Simulation summary

Formula  Space group  System  measured  Method  Remark  Computed smallest direct gap [eV]
trigonal ordered Hf$_{0.5}$Zr$_{0.5}$SSe  P$\bar{3}$m1, No. 164  +3% uniaxial deformation along [1$\bar{1}$00], cell otherwise fixed  -  GGA-PBEsol  doubtful: the gap is so narrow that the bands may be crossed or inverted  0.477
monoclinic ordered AlP$_{0.25}$As$_{0.5}$Sb$_{0.25}$  Pm, No. 6  uniaxial [001] strain of +1.6%  -  HSE06  -  1.381
InBN2  Cmm2  -  -  HSE06@PBE  -  1.100
trigonal WSSe  P$\bar{3}$m1, No. 164  -  WSSe (alloy, P63/mmc): optical gap = 1.77 eV (1 layer, micro-photoluminescence peak)  LDA  -  1.695
trigonal ordered Ga$_{0.75}$Al$_{0.25}$As  P3m1, No. 156  +1.5% uniaxial deformation along [0001], cell otherwise fixed  Ga0.75Al0.25As (alloy, F-43m): band gap = 1.81 eV (film, 300 K, direct, reflectivity)  LDA  -  0.267
tetragonal ZrS$_{2}$  I4$_{1}$/amd, No. 141  -  -  GFN1-xTB (tight binding)  doubtful: it relaxed to a cell whose proportions differ from the given one's by over 8%  0.929
monoclinic HfZr$_{2}$GeO$_{8}$  Cm, No. 8  using the Zr$_{2}$TiGeO$_{8}$ cell parameters  -  WC  -  4.051
trigonal ordered CdS$_{0.5}$Te$_{0.5}$  P3m1, No. 156  (0001) in-plane biaxial strain of +1.5%  -  GGA-PBEsol  doubtful: the gap is so narrow that the bands may be crossed or inverted  0.077